Within PBEsol, MgFe2O3 [Immm] is found to have a cell volume per atom of 9.5 Å3/atom.
Sr2CaMgCl8 [Pmmm] was studied in HSE06, where its cell volume per atom equals 29.5 Å3/atom.
Within HSE06, PbGe4SiN8 [I-4] (under uniaxial strain of -1.6% in the [001] direction) is found to have a cell volume per atom of 11.7 Å3/atom.
Mn5Ni [Amm2] (under uniaxial strain of +2% in the [010] direction) was studied in r2SCAN, where its cell volume per atom equals 10.4 Å3/atom.
Within PBEsol, TaNiCo4 [F-43m] is found to have a cell volume per atom of 11.5 Å3/atom.
Ta11W [Cmmm] (+1.5% equibiaxial strain in (001)) was studied in PET-OMAD-S (machine-learned potential), where its cell volume per atom equals 17.6 Å3/atom.
Within r²SCAN+D3(BJ), TaMo2Se6 [Cm] (-2.4% equibiaxial strain in (001)) is found to have a cell volume per atom of 20.1 Å3/atom.
NbRu4Al3 [Cmmm] was studied in r2SCAN, where its cell volume per atom equals 13.9 Å3/atom.
RbVN2 [Fd-3m] was studied in PET-OMat-S+D3(BJ) (machine-learned potential), where its cell volume per atom equals 17.7 Å3/atom.
K2InYI6 [R3] was studied in r2SCAN, where its cell volume per atom equals 47.1 Å3/atom.
Within CHGNet 0.3.0+D3(BJ) (machine-learned potential), C4H21NO6 [P2_1/m] (under an applied pressure of 0.5 GPa) is found to have a cell volume per atom of 7.5 Å3/atom. When C4H21NO6 (P21/m) at ambient pressure is measured, the volume is 8.27 Å³/atom (100 K, diffraction).
Within PET-MAD-S 1.6 (machine-learned potential), Lu2Cr2C3 [C2/m] (+0.8% equibiaxial strain in (100)) is found to have a cell volume per atom of 12.6 Å3/atom.
Co4Pd3Ni3 [P3m1] (+1% uniaxial strain along [11-20]) was studied in EAM (force field), where its cell volume per atom equals 12.4 Å3/atom.
IrF4 [Fdd2] (-0.5% biaxial strain in the (100) plane) was studied in MACE-MPA-0 (machine-learned potential) (remark: doubtful: it relaxed to a cell whose proportions differ from the given one's by over 8%), where its cell volume per atom equals 14.2 Å3/atom.
Within r2SCAN, PdPt3Si8 [Pm-3m] is found to have a cell volume per atom of 15.9 Å3/atom.
Within r²SCAN+rVV10, CHF3 [P6_3] (under an applied pressure of 8 GPa) is found to have a cell volume per atom of 8.3 Å3/atom.
SnSiS2Se2 [C2/m] was studied in r²SCAN+D3(BJ), where its cell volume per atom equals 22.7 Å3/atom.
C8H6N2O2Se4 [P-1] (+1.6% equibiaxial strain in (100)) was studied in PET-OMAD-S+D3(BJ) (machine-learned potential), where its cell volume per atom equals 11.9 Å3/atom.
Within SevenNet-l3i5 (machine-learned potential), ScNi2Cd [Fm-3m] is found to have a cell volume per atom of 15.4 Å3/atom.
GaAl6NAs6 [Cm] (under uniaxial strain of +1.2% in the [100] direction) was studied in MACE-MPA-0 (machine-learned potential), where its cell volume per atom equals 21.3 Å3/atom.
LaScAg2Cd2Sb4 [P3m1] was studied in PBEsol, where its cell volume per atom equals 25.9 Å3/atom.
Ta4CoFe3 [P4/mmm] was studied in r2SCAN, where its cell volume per atom equals 14.4 Å3/atom.
Co2Ir6Ni [Fmmm] was studied in PBEsol, where its cell volume per atom equals 12.9 Å3/atom.
Within r²SCAN+rVV10, ZrTa2SnSe8 [P2/m] is found to have a cell volume per atom of 24.8 Å3/atom.